Computed values

Formula	Symmetry	System	measured	Theory	Remark	Result
GaPdMg	P-62m, hexagonal	(10-10) surface plane, 8.5 Å thick layer	-	vdW-DF-cx	-	calculated electronic band gap 0.00 eV
In2Ag3Au3	P3m1, trigonal	(11-20) surface plane, 5.9 Å thick layer	-	HSE06	-	calculated electronic band gap 0.00 eV
MnGe4Se5	I4, tetragonal	(110) surface plane, 12.3 Å thick layer	-	PBEsol	-	E_vac − E_VBM 4.29 eV
AcFBrI	R3m, rhombohedral	nanosheet, 2L	-	HSE06+D3(BJ)	doubtful	conduction band minimum below the vacuum level 2.72 eV
WC-type VN	-	-	VN (B1, Fm-3m): Debye temperature 420 K (calorimetric, computed per mole of metal atoms, not per mole of all atoms, low-temperature specific heat); VN (Fm-3m): Poisson's ratio 0.256 (film, VRH average of measured elastic constants)	r²SCAN	-	C33 966.1 GPa; C44 285.2 GPa; Poisson's ratio (Voigt–Reuss–Hill average) 0.189; polycrystalline longitudinal sound velocity 10.72 km/s; aggregate shear-wave velocity VS 6.634 km/s; θD from the mean sound velocity 1068 K
BiCuO2	C2/m, monoclinic	(010) surface plane, 7.2 Å thick layer	-	HSE06	-	calculated electronic band gap 2.60 eV
O2I	P21/c, monoclinic	neutral missing O atom (site 4 of 4), 24-atom simulation cell	-	HISS	-	calculated largest gap near EF 3.009 eV; calculated E_LUMO − E_HOMO 3.009 eV
WNb2Si3C6	P3m1, trigonal	-	-	HSE06	-	density of states N(E) averaged over approximately EF ± 0.4 eV 0.204 states/eV per atom
PdLuLiGe	F-43m, cubic	Ca on the Lu site, 1 of 8 replaced	-	PBEsol	-	calculated largest gap near EF 0.408 eV; calculated E_LUMO − E_HOMO 0.000 eV
Sc12Te11BrS12	Imm2, orthorhombic	-	-	HSE06	-	density of states N(E) averaged over approximately EF ± 0.4 eV 0.215 states/eV per atom
Ga4TeSe2S	Pm, monoclinic	-	-	HLE17	-	electron band mass 0.23 m0
SnSiGe2	Pmm2, orthorhombic	-	-	HSE06	-	calculated largest gap near EF 0.333 eV; calculated E_LUMO − E_HOMO 0.333 eV
Nb3N2	R-3c, rhombohedral	(10-11) surface plane, 8.7 Å thick layer	-	HISS	doubtful: it includes the strain energy of another functional's geometry	surface energy per unit area 2.56 J m-2
Bi4AuPd2	R-3m, rhombohedral	-	-	r²SCAN	-	a-axis length 4.594 Å; lattice parameter c 28.82 Å
CuNi3	C2/m, monoclinic	(010) surface plane, 6.2 Å thick layer	-	HSE06	doubtful: the run may have ended in a false, metastable or unconverged electronic or spin state	total magnetic moment per atom 0.61 μB per atom
Cs2LiBi	Cmcm	neutral Bi vacancy, 32-atom cell	-	HSE06	-	highest spin magnetic moment among all atomic sites 0.065 μ_B
Rb2MoO2S2	C2/c	(001) surface, 12.7 Å film	-	sX-LDA	-	calculated electronic band gap 2.94 eV
Ag4SiGeS6	P21, monoclinic	-	-	HSE06	-	volume 22.4 Å³/atom
TaTe2H	R3m, rhombohedral	Bi on the Te site (site 2 of 2), 1 of 32 replaced	-	r²SCAN+D3(BJ)-ATM	-	total spin magnetic moment of the cell 1 μ_B; highest spin magnetic moment among all atomic sites 0.196 μ_B
ScSeS	P-1, triclinic	-	-	PBEsol	without LO-TO splitting	highest optical phonon frequency at Γ 306 cm-1
Zr6CN2	P-31m, trigonal	neutral missing N atom, 27-atom simulation cell	-	r²SCAN	-	mean outward NN displacement Δr around the defect 0.080 Å; maximum host-atom displacement Δr_max 0.080 Å
Sb2Te3	P-3m1, trigonal	nanosheet, 1L nanosheet	-	HSE06+D3	-	conduction band minimum below the vacuum level 4.14 eV
AlPd2	I4/mmm, tetragonal	(001) surface plane, 14.8 Å thick layer	-	r²SCAN+rVV10	-	calculated electronic band gap 0.00 eV
AlZnCa	Imm2, orthorhombic	-	-	SevenNet-l3i5 (machine-learned potential)	without LO-TO splitting	highest optical phonon frequency at Γ 239 cm-1
NbSe2	P63/mmc, hexagonal	Ge on the Nb site (site 1 of 2), 1 of 12 replaced	-	rVV10	-	density of states N(E) averaged over approximately EF ± 0.4 eV 0.630 states/eV per atom
Tl3BS3	P21/m, monoclinic	Al on the B site, 1 of 4 replaced	-	LDA	doubtful: it includes the strain energy of another functional's geometry	substitutional energy -0.72 eV
Si2C	I41/amd, tetragonal	(110) surface plane, 5.7 Å thick layer	-	HSE03	doubtful: it includes the strain energy of another functional's geometry	surface energy per unit area 2.30 J m-2
Au4ScCa3	P4/mmm, tetragonal	Ag on the Au site (14-fold site), 1 of 16 replaced	-	PBEsol	-	substitutional energy 0.92 eV
orthorhombic Cu2BaS2	-	-	band gap 2.3 eV (α)	HSE06	-	calculated largest gap near EF 2.076 eV; calculated E_LUMO − E_HOMO 2.076 eV
TiNb2N3	P-6m2	-	-	PBEsol	-	density of states N(E) averaged over approximately EF ± 0.2 eV 0.407 states/eV per atom; polycrystalline shear modulus in the Voigt-Reuss-Hill approximation 200.9 GPa; E_Hill 496.9 GPa; C11 576.2 GPa; C12 193.6 GPa; C13 126.3 GPa
Ge2O3	R-3	sheet, 2 layers	-	HSE06	-	E_vac − E_VBM 6.29 eV
AgCu2Al	Pmmn	(100) surface, 4.3 Å film	-	r²SCAN	-	density of states N(E) averaged over approximately EF ± 0.2 eV 0.458 states/eV per atom